Crystal  Symmetry  System  Method  Remark  Computed band gap E<sub>g</sub> [eV]  measured
BaSrGeSi<sub>3</sub>  Pnma, no. 62  -  HSE  -  1.10  -
K<sub>3</sub>Sr<sub>16</sub>Sm<sub>5</sub>As<sub>2</sub>S<sub>22</sub>  C2/m, no. 12  -  HSE  4f levels left out  1.93  -
Ba<sub>4</sub>SnGe  P2<sub>1</sub>/m, no. 11  -  r²SCAN  -  0.21  -
AgAu<sub>6</sub>Sc<sub>7</sub>O<sub>14</sub>  P6<sub>3</sub>/m, no. 176  -  HSE  -  3.11  -
KSrTiTaN4  P4/nmm  -  HSE  -  0.00  -
Be2SiC2  P-4m2  -  HSE  -  1.54  -
Sn3SiSe4  Pmc21  -  r2SCAN+rVV10  -  0.78  -
K<sub>3</sub>TaO<sub>4</sub>  Pnma, no. 62  -  r2SCAN+rVV10  -  4.87  -
HfSn<sub>2</sub>O<sub>6</sub>  P4<sub>2</sub>/mnm, no. 136  -  DD-r2SCANH with spin-orbit coupling  -  5.27  -
La<sub>3</sub>Bi<sub>2</sub>Ga<sub>3</sub>O<sub>12</sub>  I4<sub>1</sub>/acd, no. 142  -  DD-r2SCANH with spin-orbit coupling  -  4.42  -
lithium metaarsenate (LiAsO<sub>3</sub>)  C2/c, no. 15  -  HSEsol  -  5.47  -
potassium bismuthate (KBiO<sub>3</sub>)  R-3, no. 148  -  r²SCAN  -  1.78  KBiO3 (phase not stated): band gap = 2.04 eV
alpha-tin selenide  Pnma, no. 62  start: r²SCAN  GW (G0W0@r2SCAN)  -  1.31  band gap = 0.86 eV (layered orthorhombic, 298 K)
NaTiO(OH)3  R-3  -  HSE  -  7.05  -
MgSn<sub>5</sub>Si<sub>4</sub>Se<sub>12</sub>  P312, no. 149  -  HSE  -  0.52  -
BaTaReO<sub>7</sub>  R-3, no. 148  -  r²SCAN  -  3.98  -
Ca3GeSe2S2  P31  -  G0W0 with spin-orbit coupling  -  1.90  -
Zn<sub>4</sub>TeO<sub>7</sub>  F-43m, no. 216  -  r²SCAN  -  0.43  -
Ti<sub>7</sub>Ir<sub>2</sub>C<sub>6</sub>  P-3m1, no. 164  -  r²SCAN  -  0.00  -
Ba<sub>2</sub>LuGa<sub>3</sub>O<sub>8</sub>  P4/mmm, no. 123  -  r2SCAN+rVV10  -  0.86  -
LaAlN2  P3121  -  HSE  -  3.61  -
Hf3Si4Se  I-4m2  -  r²SCAN  -  0.00  -
ilmenite-type lithium niobate  -  -  HSE  -  5.61  LiNbO3 (R3c): optical gap = 3.7 eV (298 K)
Li4AgI5  Pna21  -  HSE  -  4.61  -
Cu<sub>2</sub>Zn<sub>2</sub>Ge<sub>3</sub>I<sub>12</sub>  P-1, no. 2  -  HSE  -  2.62  -
Na<sub>3</sub>BiO<sub>4</sub>  P2/c, no. 13  -  QSGW  -  4.63  band gap = 2.61 eV (monoclinic, powder)
hafnium germanate (HfGeO<sub>4</sub>)  I4<sub>1</sub>/amd, no. 141  -  GW (G0W0@r2SCAN)  -  6.95  -
Ba<sub>5</sub>BeTa<sub>24</sub>O<sub>66</sub>  C2, no. 5  -  HSE  -  4.96  -
ZnSc<sub>3</sub>InGa<sub>4</sub>TiO<sub>15</sub>  C2/m, no. 12  -  DD-RSH-CAM with spin-orbit coupling  -  5.88  -
MgBe<sub>2</sub>Te<sub>3</sub>  Cc, no. 9  -  HSEsol  -  2.62  -
TlSbO<sub>3</sub>  R-3, no. 148  -  HSE  -  3.27  -
SnGeSi2  I-42d  -  HSE  -  1.05  -